Calculated properties

Crystal	Space group	expt.	Theory	Remark	Volume per atom [Å^3/atom]
InGaAsSb	Pmn21	-	PET-MAD-S 1.6 (machine-learned potential)	-	28.4
ordered In0.5Ga0.5N	No. 156	-	PBEsol	-	13.4
fct CoPt	-	volume = 13.34 Å³/atom (diffraction)	PBEsol	-	12.9
TiPdSi2	Pmn21	-	PBEsol	-	14.1
VCrCl6	No. 146	-	rev-vdW-DF2	-	22.1
ordered GaP0.5Sb0.5	No. 156	-	PBE	-	25.3
VTiSi2	No. 65	-	PBEsol	-	13.4
Nb2TiVO8	No. 8	-	PBEsol	-	12.7
PtNiSi2	No. 31	-	PBE	-	13.9
Zn8S4Se3Te	Pm	-	PBE	-	22.5
TiVO4	Pmc21	-	PET-OMat-S (machine-learned potential)	-	16.8
S	P3221	S (Fddd): volume = 25.76 Å³/atom (298 K, diffraction)	PET-OMat-S+D3(BJ) (machine-learned potential)	-	23.0
tetragonal ZrO2	-	volume = 11.13 Å³/atom (diffraction)	PET-MAD-S 1.6 (machine-learned potential)	-	11.3
Ni4AgCuSn2	No. 123	-	LDA	-	13.2
CaMg3F8	No. 221	-	PBE	-	11.3
WAl2	No. 65	-	PET-OMat-S (machine-learned potential)	doubtful: it relaxed to a cell whose proportions differ from the given one's by over 8%	15.3